Within DFT-PBEsol, Hf4CSb4 (space group I4/mmm) is found to have a ΔEf of 0.15 eV/atom.
Within SevenNet-l3i5 (machine-learned potential), Pb2TiSnO6 (space group Fm-3m) is found to have a ΔEf of -1.83 eV/atom.
Within DFT-PBE, tetralithium orthosilicate (Li4SiO4) (space group Cmcm) (remark: doubtful: it includes the strain energy of another functional's geometry) is found to have a ΔEf of -2.31 eV/atom. Measurements on Li4SiO4 (P21/m) find a formation enthalpy of -552.5 kcal/mol (298 K, crystalline, from the elements).
WSTe (space group R3m) was studied in optB88-vdW, where its ΔEf equals -0.47 eV/atom.
An ultrathin sheet of SnSeTe was studied in SevenNet-0 (machine-learned potential), where its ΔEf equals -0.18 eV/atom.
Within PET-OMat-S (machine-learned potential), In3AlP2As2 (space group R3m) is found to have a ΔEf of -0.28 eV/atom.
Within PBEsol+D3(BJ), an ultrathin sheet of cadmium(II) chloride (CdCl2) is found to have a ΔEf of -1.13 eV/atom.
LaBi2 (space group Cmce) was studied in PW91, where its ΔEf equals -0.72 eV/atom.
Ba2RuPbO6 (space group P4/mmm) was studied in DFT-PBEsol, where its ΔEf equals -1.76 eV/atom.
RbLaIrO4 (space group I4mm) was studied in SevenNet-l3i5 (machine-learned potential), where its ΔEf equals -1.78 eV/atom.
WSnSe4 (space group P3m1) was studied in rSCAN (remark: doubtful: it includes the strain energy of another functional's geometry), where its ΔEf equals -0.27 eV/atom.
HfGe2SiO8 (space group C2/m) was studied in DFT-PBEsol, where its ΔEf equals -2.44 eV/atom.
Within DFT-PBEsol, LiMgIn2 (space group F-43m) is found to have a ΔEf of -0.12 eV/atom.
ZrPdGe2 (space group Pmc21) was studied in PET-OMat-S (machine-learned potential), where its ΔEf equals -0.46 eV/atom.
Within PBE+U, Au2NiFeF7 (space group Imma) is found to have a ΔEf of -1.75 eV/atom.
Within DFT (r2SCAN), Pb2Si4C3Ge3 (space group P3m1) (remark: doubtful: it includes the strain energy of another functional's geometry) is found to have a ΔEf of 0.22 eV/atom.
Within SCAN, delta-tungsten mononitride (space group P-6m2) (remark: doubtful: it includes the strain energy of another functional's geometry) is found to have a ΔEf of -0.05 eV/atom. Experimentally, WN (P-6m2) has a formation enthalpy of -24.5 kJ/mol (δ, WC-type, 298 K).
Within r2SCAN+D3(BJ), beta-carborundum is found to have a ΔEf of -0.38 eV/atom. In the lab, it shows a formation enthalpy of -65.3 kJ/mol (β, cubic, 298 K).
Within DFT-PBE, ZnGe2SnTe5 (space group P3m1) (remark: doubtful: it includes the strain energy of another functional's geometry) is found to have a ΔEf of -0.12 eV/atom.
Within revTPSS, orthorhombic germanium monoselenide (remark: doubtful: it includes the strain energy of another functional's geometry) is found to have a ΔEf of -0.27 eV/atom. As measured, it has a formation enthalpy of -50.3 kJ/mol, or -0.26066 eV/atom (298.15 K).
Within MACE-MPA-0 (machine-learned potential), BaSr2Ta3O9 (space group Cmmm) is found to have a ΔEf of -3.01 eV/atom.
SbInSeTe2 (space group R3m) was studied in PBE+D3(BJ), where its ΔEf equals -0.25 eV/atom.
Within MS2, Sn2Si3 (space group R3m) (remark: doubtful: it includes the strain energy of another functional's geometry) is found to have a ΔEf of 0.21 eV/atom.
Within PET-OMat-S (machine-learned potential), Sb2FeNiS2 (space group Pm) is found to have a ΔEf of -0.09 eV/atom.
Mo2CoNi (space group Pmmm) was studied in DFT-PBEsol, where its ΔEf equals -0.01 eV/atom.
Within DFT-PBE, Ni2PCl (space group P3m1) (remark: doubtful: it includes the strain energy of another functional's geometry) is found to have a ΔEf of -0.13 eV/atom.
Within DFT-PBE, BaSeO4 (space group F-43m) is found to have a ΔEf of -1.40 eV/atom. Experimentally, BaSeO4 (Pnma) has a formation enthalpy of -1150 kJ/mol.
Within PET-OMAD-S (machine-learned potential), Li4Au2SnPb (space group R3m) is found to have a ΔEf of -0.48 eV/atom.
ordered VS1.5Se0.5 (space group P-3m1) was studied in PBE+D3(BJ), where its ΔEf equals -0.91 eV/atom.
Cd2SeSO6 (space group Pm) was studied in revPBE (remark: doubtful: it includes the strain energy of another functional's geometry), where its ΔEf equals -0.84 eV/atom.
Within SevenNet-l3i5 (machine-learned potential), TaWC2 (space group P-3m1) is found to have a ΔEf of 0.02 eV/atom.
GaInSb2 (space group P3m1) was studied in DFT (r2SCAN), where its ΔEf equals -0.20 eV/atom.